Computed values

According to DFT-r2SCAN, Ca2NiCu (Fm-3m) has a volume of 21 Å³/atom. According to DFT-PBEsol, CaThSc2Si2 (P4/nmm) has a volume of 23 Å³/atom. At the DFT-r2SCAN level, Li3AgCl4 (P-43m) shows a volume of 22 Å³/atom. At the DFT-r2SCAN level, Li11Rh7Pd4Ga22 (C2/m) shows a volume of 14 Å³/atom. According to DFT-r2SCAN, KLaBe4N4 (I4/mcm) has a volume of 13 Å³/atom. At the DFT-r2SCAN level, Ca4P2O (I4/mmm) shows a volume of 22 Å³/atom. At the rev-vdW-DF2 level, ordered AlTe0.5Se0.5 (P3m1) shows a volume of 28 Å³/atom. According to r2SCAN+rVV10, SrBNCl2 (P321) has a volume of 23 Å³/atom. At the r2SCAN+rVV10 level, Cu2ZrTe3 (C2/m) shows a volume of 25 Å³/atom. At the DFT-r2SCAN level, TmN (Fm-3m) shows a volume of 14 Å³/atom. When TmN (Fm-3m) is measured, the volume is 13.90 Å³/atom (diffraction). According to DFT-r2SCAN, Y3Ni3Al3H (P-6) has a volume of 17 Å³/atom. At the r2SCAN+rVV10 level, Ag2BeCl4 (Fd-3m) shows a volume of 20 Å³/atom. According to DFT-r2SCAN, Sc3MgRu2 (P4/mmm) has a volume of 19 Å³/atom. According to r2SCAN+rVV10, TlBi(AsO4)2 (Pm) has a volume of 14 Å³/atom. According to DFT-r2SCAN, K2Cu2GeS4 (P2/c) has a volume of 22 Å³/atom. According to DFT-r2SCAN, AgBi2O6 (P2_1/c) has a volume of 14 Å³/atom.